Calculated properties

GGA-PBEsol predicts that TaPt2 (space group Immm, orthorhombic) (+3.6% shear strain between [100] and [010]) has a lowest optical phonon frequency at Γ (imaginary shown as negative) of 104.0 1/cm. GGA-PBEsol predicts that HfZrRh2P2 (space group R3m, rhombohedral) (remark: without LO-TO splitting) has an ω_max(Γ) of 298 1/cm. RPA@r2SCAN gives YGa2AlN4 (space group I-4, tetragonal) a heat of formation of -0.98 eV/atom. HSE12s predicts that VPd2 (space group Immm, orthorhombic) (-1.6% uniaxial strain along [001]) has a theoretical band gap of 0.00 eV. PBEsol+U gives H4FeO2Br2 (space group C2/m, monoclinic) (remark: doubtful) an electron band mass of 1.86 mₑ. Experimentally, unstrained TiCu2Al (Fm-3m) has a volume of 13.66 Å³/atom (diffraction). EAM (force field) gives TiCu2Al (space group Fm-3m, cubic) (+0.8% biaxial strain in the (001) plane) a cell volume per atom of 14.5 Å³ per atom. GGA-PBEsol predicts that AlGa2SbO7 (space group Cm, monoclinic) has an electron band mass of 0.33 mₑ. PET-MAD-S 1.6 (machine-learned potential) predicts that nickel monophosphide (NiP) (space group Cmcm, orthorhombic) (on the lattice of MoP) has a lowest optical phonon frequency at Γ (imaginary shown as negative) of -183.0 1/cm. HSE predicts that Nb2Ge (space group P-62m, hexagonal) (remark: without LO-TO splitting) has an ω_max(Γ) of 299 1/cm. r2SCAN+SOC gives TiNbSnC (space group P63mc) a cell volume per atom of 15.3 Å³ per atom. GGA-PBEsol gives La2AuCu (space group Pm, monoclinic) an a of 3.946 Å, a b-axis lattice constant of 4.625 Å, a c lattice constant of 5.873 Å, a crystallographic density D_x of 8.807 g cm⁻³, an average nearest-neighbor distance of 2.950 Å and a lattice parameter β (conventional cell) of 108.7 °. PET-OMAD-S (machine-learned potential) predicts that Li2PdH6 (space group Fm-3m, cubic) has a heat of formation of -0.27 eV/atom. r²SCAN gives Cr2FeAl (space group Pmmm) (+2.4% biaxial strain in the (001) plane) a density of states within about 0.2 eV of the Fermi energy of 0.626 states/eV per atom, a mean Fermi speed of 2.593 10⁵ m/s, an electron spin polarization in an energy window around E_F of -62.69 %, a largest atomic spin magnetic moment of 2.776 μ_B, an energy relative to the unstrained structure of 19.19 meV/atom and a mean biaxial stress (tension positive) of 1.777 GPa. r²SCAN predicts that Nb2IrCu (space group P4/mmm) has a phonon resistivity ρ_ph perpendicular to c at T = 300 K of 30.21 micro-ohm cm, an e-ph resistivity at 300 K (I ∥ c) of 41.06 micro-ohm cm, a λ_e-ph of 1.223 and an electron MFP at 300 K of 2.707 nm. HSE gives LaYCN2O2 (space group P3m1) (at 5 GPa) an a of 3.799 Å, a c lattice constant of 8.190 Å, a crystallographic density D_x of 4.864 g cm⁻³, an average nearest-neighbor distance of 1.813 Å, a minimum distance from N to its nearest neighbors of 1.218 Å and a longest center-to-vertex distance in the N coordination polyhedron of 1.221 Å. AM05 gives LaY3Ag2 (space group P4/mmm, tetragonal) a heat of formation of -0.20 eV/atom.